First-principles data

Compound; Symmetry; System; Theory; Remark; Result; experiment
tetragonal InRh2Fe; P4/mmm, #123; uniaxially strained by -4.5% along [100]; DFT-PBEsol; -; volume 14.5 A^3/atom; -
tetragonal CdAuCuGeTe4; I-4, #82; -; DFT-PBEsol; -; minimum optical phonon frequency ω_min at the Γ point (imaginary modes negative) 27.83 1/cm; -
monoclinic GaScInB2N5; Cm, #8; -; DFT-PBEsol; without LO-TO splitting; ω_max(Γ) 976 1/cm; -
MgRuGa; Pmmm; +1.6% biaxial strain in the (100) plane; SG4; -; minimum optical phonon frequency ω_min at the Γ point (imaginary modes negative) 137.1 1/cm; -
CsAgAsCl6; C2; -; PET-OMAD-S (machine-learned potential); without LO-TO splitting; ω_max(Γ) 274 1/cm; -
Al2O3; P63/mmc; -; BLYP; without LO-TO splitting; ω_max(Γ) 781 1/cm; Al2O3 (corundum, R-3c): highest zone-centre phonon = 751 cm⁻¹ (ceramic, Raman backscattering)
WRh4Al3; P4/mmm; -; DFT-PBEsol; -; enthalpy of formation -0.83 eV/atom; -
orthorhombic GaLaOSe2; Pca2_1, #29; -; SevenNet-l3i5 (machine-learned potential); -; enthalpy of formation -1.84 eV/atom; -
cubic Mo3W5; Im-3m, #229; -; DFT-r2SCAN; -; "electron-phonon coupling parameter 0.315; electron MFP at 300 K 15.30 nm"; -
tetragonal VGdO4; P4/nbm, #125; uniaxially strained by -1% along [110]; DFT-PBEsol; -; "a-axis lattice constant 5.461 Å; c lattice constant 4.750 Å; D_calc 6.382 g/cm³; mean nearest-neighbour (NN) spacing 1.837 Å; shortest Gd–X distance (X in the first shell) 2.374 Å; distance from Gd to its farthest first-shell neighbor 2.389 Å"; unstrained VGdO4 (zircon, I41/amd): density = 5.48 g/cm³ (single crystal)
rhombohedral ZnMgO2; R3m, #160; under biaxial strain of -1.5% in the (0001) plane, other dimensions fixed; DFT-PBEsol; -; "E_strained − E_unstrained 6.307 meV atom⁻¹; average in-plane stress (tensile positive) -4.997 GPa"; -
zircon-type VYO4; -; applied [001]–[100] shear of +3%; DFT-PBEsol; -; "E_strained − E_unstrained 1.691 meV atom⁻¹; shearing stress 1.374 GPa"; -